[r²SCAN+rVV10] CuSn₃Ge₈Te₁₂ (Cm): average volume per atom = 28.6 Å³ per atom
[HSEsol] In₄GeS₄ (Pa-3): average volume per atom = 24.9 Å³ per atom; vs measured: volume 24.75 Å³/atom (diffraction)
[r²SCAN+rVV10] spinel CdAl₂O₄: average volume per atom = 10.4 Å³ per atom
[r²SCAN] PdAu (I41/amd): average volume per atom = 16.2 Å³ per atom
[r²SCAN+rVV10] C₆H₇NBrCl (Pca2₁): average volume per atom = 11.2 Å³ per atom; vs measured: volume 11.94 Å³/atom (200 K, diffraction)
[r²SCAN] Nb₃₆ZnGa₁₇C₁₈ (P-6m2): average volume per atom = 14.4 Å³ per atom
[r²SCAN+rVV10] CsCl-type Mg₀.₅Hg₀.₅: average volume per atom = 20.2 Å³ per atom; vs measured: volume 20.35 Å³/atom (diffraction)
[HSE06] Na2SiTeO6 (R3): average volume per atom = 11.4 Å³ per atom
[r²SCAN] Ba₂Ru₇O₁₈ (P-1): average volume per atom = 12.1 Å³ per atom
[r²SCAN+rVV10] La₂SnO (P4/nmm): average volume per atom = 26.3 Å³ per atom
[r²SCAN] Tl₂Pt₂O₇ (Fd-3m): average volume per atom = 12.0 Å³ per atom
[r²SCAN+D4] ZnGe15Si16S48 (P1): average volume per atom = 23.4 Å³ per atom
[HSE06] BiGaO₄ (Cmmm): average volume per atom = 11.6 Å³ per atom
[r²SCAN+rVV10] ScSeS (C2/m): average volume per atom = 21.2 Å³ per atom
[r²SCAN] Nd5Ge3N (P63/mcm): average volume per atom = 24.7 Å³ per atom
[r²SCAN+rVV10] ZrMo₂O₈ (P-3m1): average volume per atom = 15.3 Å³ per atom; vs measured: ZrMo2O8 (C2/c): volume 13.00 Å³/atom (diffraction)